Computed values

We ran DFT (PBEsol) on Al2Se5 (I4/m) and found that its calculated energy gap is 1.67 eV.

When Zr₂CuAs₄ (#115) is calculated with DFT (r2SCAN), the volume is 18.5 Å3/atom.

We ran DFT (r2SCAN) on CuAu-type NbIr and found that its unit-cell edge length a is 2.863 angstrom, its c-axis lattice parameter is 3.865 angstrom, its ρ is 14.94 g/cm3, its mean nearest-neighbor separation is 2.799 angstrom and its average distance between Ir and its 12 nearest neighbours is 2.820 angstrom. Measurements on it find a = 2.848, c = 3.863 Å (diffraction) and a density of 15.2 g/cm³ (L1_0).

When AlGa3P4 (Amm2) is calculated with r2SCAN+D3(BJ), the volume is 21.1 Å3/atom.

When Al6As5Sb (Pmm2) is calculated with DFT (r2SCAN), the ρ is 3.813 g/cm3, the mean nearest-neighbor separation is 2.475 angstrom, the unit-cell edge length a is 4.075 angstrom, the unit-cell parameter b is 12.24 angstrom, the c-axis lattice parameter is 5.749 angstrom and the Al-site bond length averaged over the 4 nearest neighbours is 2.496 angstrom.

We ran DFT (r2SCAN) on LiCu3TiTe4 (P-43m) (+3% biaxial strain in the (111) plane) and found that its static k value is 9.7.

We ran hybrid DFT (HSE06) on InB₄P₄Sb (#82) (lattice fixed to that of GaB₄P₄Sb) and found that its calculated lowest direct bandgap is 2.178 eV.

We ran hybrid DFT (HSE06) on Si₄C₃Ge (#25) (under 3 GPa pressure) and found that its wavenumber of the lowest-lying optical phonon at the Brillouin zone centre (negative if imaginary) is 140.6 cm^-1.

We ran DFT (r2SCAN) on Sc₂ZrIn (#123) (ε_biax = +2% in the (001) plane) and found that its relative change in the (001) interplanar spacing is -2.927 %.

We ran PET-OMat-S (machine-learned potential) on TaPtCoAl (#99) and found that its bulk elastic modulus is 205 GPa.

We ran DFT (r2SCAN) on Pd₂CuSn₄ (#166) and found that its E_f is -0.27 eV/atom.

When WTeO₆ (#148) is calculated with DD-RSH-CAM, the calculated lowest direct bandgap is 4.739 eV.

When Sr₂SiF₈ (#12) (+1% [001] uniaxial strain) is calculated with SevenNet-l3i5 (machine-learned potential) (remark: without LO-TO splitting), the ω_max(Γ) is 787 cm^-1.

When RbNaZnO₂ (#107) is calculated with hybrid DFT (HSE06) (remark: doubtful), the directional harmonic mean hole mass ⟨1/m_h*⟩⁻¹ is 2.207 m₀.

We ran PET-MAD-S 1.6 (machine-learned potential) on Ga4AlP3NSb (Cm) and found that its elastic Debye temperature θ_D is 401.1 K.

When 1T-PdTe₂ (-0.75% [0001] uniaxial strain) is calculated with DFT (LDA), the calculated energy gap is 0.00 eV. In experiments on unstrained PdTe2 (P-3m1), the band gap is 0 eV (a metal, no gap).

We ran PET-OMAD-S (machine-learned potential) on GaBP2 (P-4m2) (at 2 GPa) and found that its volume is 15.2 Å3/atom.

We ran DFT (r2SCAN) on BaSrCa₂Sb₂O (#107) (ε_biax = -3.6% in the (001) plane) (remark: without LO-TO splitting) and found that its ω_max(Γ) is 327 cm^-1.

We ran DFT (r2SCAN) on CsVBr₆ (#12) and found that its wavenumber of the lowest-lying optical phonon at the Brillouin zone centre (negative if imaginary) is 27.32 cm^-1.

We ran hybrid DFT (HSE06) on ZnScSe2 (P4/mmm) (remark: doubtful: it includes the strain energy of another functional's geometry) and found that its E_f is -1.16 eV/atom.

When CrSi₂ (#139) is calculated with DFT (r2SCAN), the E_f is -0.27 eV/atom. In experiments on CrSi2 (hexagonal, P6222), the formation enthalpy is -100.5 kJ/mol (298 K).

We ran optB86b-vdW on ScTe (#194) and found that its density of states within about 0.2 eV of the Fermi energy is 0.595 states/eV per atom.

We ran MACE-MPA-0 (machine-learned potential) on TaNbCr₄C₄N₂ (#44) and found that its isotropic aggregate V_S is 3.938 km/s and its elastic Debye temperature θ_D is 623.9 K.

When BaSnF4 (P4/mmm) is calculated with DFT (PBEsol), the elastic Debye temperature θ_D is 270.4 K.

We ran DFT (PBEsol) on Hf₂RuNi (#123) and found that its elastic stiffness coefficient c13 is 136.7 GPa, its elastic stiffness coefficient c33 is 257.8 GPa, its elastic stiffness coefficient c44 is 66.10 GPa, its free-carrier plasma energy averaged over all directions is 5.057 eV, its unscreened plasma energy in the basal plane is 4.664 eV and its Drude ħω_p (c-axis component) is 5.765 eV.

We ran PET-OMAD-S (machine-learned potential) on delafossite CuAlO₂ (#166) and found that its G_H is 76.60 GPa, its E_VRH is 201.2 GPa, its polycrystalline Poisson's ratio ν (Hill average) is 0.313, its isotropic aggregate V_P is 7.415 km/s, its isotropic aggregate V_S is 3.865 km/s and its elastic Debye temperature θ_D is 599.2 K.

When MgTaAu₂ (#47) (lattice fixed to that of MgTaIr₂) is calculated with HSE03+SOC, the calculated energy gap is 0.00 eV.

We ran r2SCAN+rVV10 on Nb₄Mn (#87) and found that its density of states within about 0.2 eV of the Fermi energy is 0.865 states/eV per atom.

When LiLaYC₃O₉F (#156) is calculated with DFT (PBEsol), the bulk elastic modulus is 103 GPa.

We ran vdW-DF3-opt1 on Ag₃PSe₄ (#31) and found that its calculated energy gap is 0.35 eV.

When PtGe (P213) is calculated with vdW-DF-cx (remark: without LO-TO splitting), the ω_max(Γ) is 220 cm^-1.

We ran r2SCAN+D3(BJ) on tetragonal CHN (I4mm) (at 4.5 GPa) and found that its volume is 9.8 Å3/atom.